Computed values

Task: estimate the r2SCAN result for Li2Nb3O3 (Pmma, no. 51).
Answer: magnetic moment 0.00 Bohr magnetons per atom

Task: estimate the r2SCAN result for Sc2PtAl (P4/mmm, no. 123).
Answer: magnetic moment 0.00 Bohr magnetons per atom

Q: What does r2SCAN give for InTiWN2 (P4/nmm, no. 129)?
A: The magnetic moment is 0.00 Bohr magnetons per atom.

Q: What does r²SCAN+rVV10 give for Mg2NiP2 (I-42d, no. 122)?
A: The magnetic moment is 0.00 Bohr magnetons per atom.

Task: estimate the r2SCAN result for AlTi2N3 (P-3m1, no. 164).
Answer: magnetic moment 0.00 Bohr magnetons per atom

Task: estimate the r2SCAN result for Sr2Al2O5 (P-1, no. 2).
Answer: magnetic moment 0.00 Bohr magnetons per atom

Task: estimate the r2SCAN result for WB6 (C2/m, no. 12).
Answer: magnetic moment 0.00 Bohr magnetons per atom

Task: estimate the r²SCAN+rVV10 result for Mn2GeTaSe6 (Pnma, no. 62).
Answer: magnetic moment 0.00 Bohr magnetons per atom

Task: estimate the r²SCAN+rVV10 result for Fe3CoRh2 (P-3m1, no. 164).
Answer: magnetic moment 2.26 Bohr magnetons per atom

Q: What does r2SCAN give for ZrO2 (zirconia) (Pbcn, no. 60)?
A: The magnetic moment is 0.00 Bohr magnetons per atom.

Q: What does r2SCAN give for La4YTi4N10 (C2/m, no. 12)?
A: The magnetic moment is 0.00 Bohr magnetons per atom.

Task: estimate the r²SCAN+rVV10 result for V3Te2Se (R-3m, no. 166).
Answer: magnetic moment 0.00 Bohr magnetons per atom

Task: estimate the PBEsol result for Ti2Cr2AlC3 (P63/mmc).
Answer: magnetic moment 0.00 Bohr magnetons per atom

Q: What does r2SCAN give for Cs2KCoH6 (Fm-3m)?
A: The magnetic moment is 0.00 Bohr magnetons per atom.

Task: estimate the r2SCAN result for InRhVO6 (Cmcm) (remark: the magnetic order is undecided).
Answer: magnetic moment 0.04 Bohr magnetons per atom

Task: estimate the r2SCAN result for Mg5B2 (C2/c, no. 15).
Answer: magnetic moment 0.00 Bohr magnetons per atom

Task: estimate the r2SCAN result for CaZn2O3 (Imm2, no. 44).
Answer: magnetic moment 0.00 Bohr magnetons per atom

Q: What does r²SCAN+U give for BiMoO3 (R3c)?
A: The magnetic moment is 0.00 Bohr magnetons per atom.

Task: estimate the r2SCAN result for NaReSiO6 (P312, no. 149).
Answer: magnetic moment 0.00 Bohr magnetons per atom

Q: What does r²SCAN+rVV10 give for SiAs2Se5 (C2, no. 5)?
A: The magnetic moment is 0.00 Bohr magnetons per atom.

Task: estimate the r2SCAN result for Cs2SiAs2 (Ibam).
Answer: magnetic moment 0.00 Bohr magnetons per atom

Task: estimate the r2SCAN result for Fe3Co4Ga (Im-3m, no. 229).
Answer: magnetic moment 1.86 Bohr magnetons per atom

Q: What does r²SCAN+U give for CrTi2O6 (I41md, no. 109) (remark: the magnetic order is undecided)?
A: The magnetic moment is 0.22 Bohr magnetons per atom.

Q: What does PBEsol give for V3Mn2Fe (P-3m1)?
A: The magnetic moment is 0.00 Bohr magnetons per atom.

Q: What does r2SCAN give for VMo2Si2 (P4/mbm, no. 127)?
A: The magnetic moment is 0.00 Bohr magnetons per atom.

In experiments on CuFeO2 (R-3m), the saturation moment per atom is 1.25 μB (delafossite, rhombohedral, powder, in a saturating field, 8 K, pulsed-field magnetization).
Task: estimate the r²SCAN+U result for 3R-cuprous ferrite.
Answer: magnetic moment 0.00 Bohr magnetons per atom

Q: What does r2SCAN give for CrB2 (chromium diboride) (R-3m, no. 166)?
A: The magnetic moment is 0.00 Bohr magnetons per atom.

Q: What does r²SCAN+U+rVV10 give for CuNbO3 (R3c, no. 161)?
A: The magnetic moment is 0.00 Bohr magnetons per atom.

Q: What does r²SCANh give for LiGaS2 (Pna21)?
A: The magnetic moment is 0.00 Bohr magnetons per atom.

Q: What does r²SCAN+U give for Mn3PdF8 (R-3, no. 148)?
A: The magnetic moment is 1.08 Bohr magnetons per atom.

Q: What does r²SCAN+rVV10 give for C14 Laves phase NbFe2 (P63/mmc)?
A: The magnetic moment is 1.47 Bohr magnetons per atom.

Q: What does r²SCAN+rVV10 give for PtRh2Se5 (C2/c, no. 15)?
A: The magnetic moment is 0.00 Bohr magnetons per atom.